First-principles data

r2SCAN predicts that Ag2AsSe3 [Imm2] has a V/N of 25.9 A^3/atom.
PET-OMat-S (machine-learned potential) predicts that FeCoNi6B4 [Amm2] has a V/N of 8.7 A^3/atom.
MACE-MPA-0+D3(BJ) (machine-learned potential) gives Al3Ga2NP4 [P1] a V/N of 17.8 A^3/atom.
SevenNet-l3i5 (machine-learned potential) gives Co3NiPt4 [P1] a V/N of 13.4 A^3/atom.
PET-OMAD-S (machine-learned potential) gives ordered Ga0.4Al0.6As [Cm] a V/N of 22.8 A^3/atom.
PET-OMat-S (machine-learned potential) predicts that Sc4Co5RhSn4 [Pm] has a V/N of 17.0 A^3/atom.
SevenNet-l3i5 (machine-learned potential) predicts that BaCaAg2Te2F2 [P4mm] has a V/N of 23.7 A^3/atom.
In the lab, Ru (P63/mmc) shows a volume of 13.55 Å³/atom (diffraction). vdW-DF3-opt1 predicts that hexagonal close-packed elemental ruthenium has a V/N of 13.5 A^3/atom.
r2SCAN gives Zn3TaNb2F18 [Immm] a V/N of 16.0 A^3/atom.
CHGNet 0.3.0+D3(BJ) (machine-learned potential) predicts that beta-CsBiS2 [P2_1/c] has a V/N of 32.1 A^3/atom.
r2SCAN+D3(BJ) gives ordered GaSe0.5S0.5 [R3m] a V/N of 22.9 A^3/atom.
PBEsol gives MoIr2Al [P4/mmm] a V/N of 14.0 A^3/atom.
r2SCAN predicts that CrFe2Pt9 [P4/mmm] has a V/N of 14.8 A^3/atom.
PBEsol gives MgHfNi [P-62m] a V/N of 16.5 A^3/atom.
PBEsol predicts that Ta10CuPd [P-1] has a V/N of 17.0 A^3/atom.
PET-MAD-S 1.6 (machine-learned potential) predicts that Ba3CaTeSe3 [Amm2] has a V/N of 35.5 A^3/atom.
HSE06 predicts that Cs4Sn2Br3ClI4 [C2/m] has a V/N of 46.6 A^3/atom.
rev-vdW-DF2 predicts that Ti2Zr2Se7Te [Pm] has a V/N of 24.0 A^3/atom.
HSE06 predicts that NbMo4WCN5 [Pm] has a V/N of 10.1 A^3/atom.
r2SCAN gives LiCu3Cl4 [I-42m] a V/N of 19.5 A^3/atom.
HISS gives ZrFe4Ge2 [P42/mnm] (remark: doubtful) a V/N of 14.9 A^3/atom.
r2SCAN predicts that Au3Cu2Zn3 [P-62m] has a V/N of 15.3 A^3/atom.
MACE-MPA-0 (machine-learned potential) predicts that AuAg2Sn [I-4m2] has a V/N of 19.5 A^3/atom.
PBEsol predicts that Fe3Ir [R-3m] has a V/N of 12.3 A^3/atom.
HSE06 predicts that AgAlSiTeSe3 [P1] has a V/N of 26.5 A^3/atom.
PBEsol gives NiAs-type aluminum monophosphide [P6_3/mmc] a V/N of 15.9 A^3/atom.
PBEsol gives Ta4VS8 [Cm] a V/N of 17.6 A^3/atom.
PBEsol gives IrRh3 [Pmmm] a V/N of 13.6 A^3/atom.
r2SCAN predicts that TiV2Mn [Immm] has a V/N of 13.2 A^3/atom.
PET-OMat-S (machine-learned potential) gives Sc4NiPt3Se14 [R-3m] a V/N of 22.2 A^3/atom.
r2SCAN predicts that PtCo2Ru2Al5 [C2/m] has a V/N of 14.1 A^3/atom.
r2SCAN+rVV10 predicts that MoPtPdNi [P4mm] has a V/N of 13.8 A^3/atom.